PBEsol gives CoSi2 (space group P6/mmm) a net magnetization of 0.1 μB per atom.

LDA (VWN) gives FeIn2 (space group Fmmm) a net magnetization of 0.0 μB per atom.

PBEsol gives CaMnBi<sub>2</sub> (space group P4/nmm, tetragonal) (+4.5% shear strain between [110] and [001]) (remark: not the ground state) a net magnetization of 0.9 μB per atom.

PBE predicts that CrNiAs<sub>8</sub> (space group P-31c, trigonal) has a net magnetization of 0.2 μB per atom.

PBE gives rutile VO2 (space group P42/mnm) (+3% uniaxial strain along [100]) a net magnetization of 0.3 μB per atom.

In experiments on Fe0.6Ni0.4 (alloy, Fm-3m), the saturation moment per atom is 1.673 μB (5 K, SQUID magnetometry). r²SCAN gives Fe<sub>3</sub>Ni<sub>2</sub> (space group C2/m, monoclinic) a net magnetization of 1.9 μB per atom.

rSCAN predicts that VNbSe4 (space group P-6m2) has a net magnetization of 0.1 μB per atom.

PBEsol gives MgMnTe2 (space group P3m1) a net magnetization of 1.2 μB per atom.

LDA predicts that Fe<sub>2</sub>PdNi<sub>9</sub> (space group Cmmm, orthorhombic) has a net magnetization of 0.9 μB per atom.

PBE gives VSn3S7Te (space group R3m) a net magnetization of 0.1 μB per atom.

PBEsol predicts that Mg<sub>4</sub>MoN<sub>4</sub> (space group P-43m, cubic) (remark: doubtful) has a net magnetization of 0.2 μB per atom.

PBEsol predicts that Na<sub>2</sub>VO<sub>3</sub> (space group Cmc2<sub>1</sub>, orthorhombic) has a net magnetization of 0.2 μB per atom.

PBEsol predicts that MoFe<sub>2</sub>B<sub>4</sub> (space group Immm, orthorhombic) has a net magnetization of 0.2 μB per atom.

WC gives a 2D sheet of TaVNb<sub>2</sub>S<sub>8</sub> (+2.4% biaxial strain in its plane) a net magnetization of 0.2 μB per atom.

PBE gives Ta<sub>6</sub>Ni<sub>16</sub>Si<sub>7</sub> (space group Fm-3m, cubic) a net magnetization of 0.0 μB per atom.

PBE gives MnFePt<sub>3</sub>Ni<sub>3</sub> (space group P-4m2, tetragonal) (+3% biaxial strain in the (001) plane, other dimensions held) a net magnetization of 1.3 μB per atom.

PBE predicts that a 2D sheet of CoSb<sub>2</sub>Te<sub>4</sub> (-1.5% biaxial strain in its plane) has a net magnetization of 0.2 μB per atom.

rev-vdW-DF2 gives chromium thiophosphate (CrPS<sub>4</sub>) (space group C2/m, monoclinic) (-2.25% biaxial strain in the (001) plane) a net magnetization of 0.5 μB per atom.

PBE+U gives Pd<sub>2</sub>CrO<sub>4</sub> (space group Fd-3m, cubic) a net magnetization of 0.0 μB per atom.

r²SCAN predicts that MnRh (space group Pm-3m, cubic) (+2% biaxial strain in the (001) plane) has a net magnetization of 2.1 μB per atom.

HSE06 predicts that V<sub>2</sub>SbTe (space group P-6m2, hexagonal) (remark: not the ground state) has a net magnetization of 1.2 μB per atom.

PBE predicts that CoNi<sub>6</sub>Cu (space group P4/mmm, tetragonal) (+0.8% uniaxial strain along [001]) has a net magnetization of 0.6 μB per atom.

PBE+U predicts that Li<sub>4</sub>MnO<sub>4</sub> (space group Cmcm, orthorhombic) has a net magnetization of 0.3 μB per atom.

HSE06 gives BiVS2Se2 (space group P3m1) a net magnetization of 0.2 μB per atom.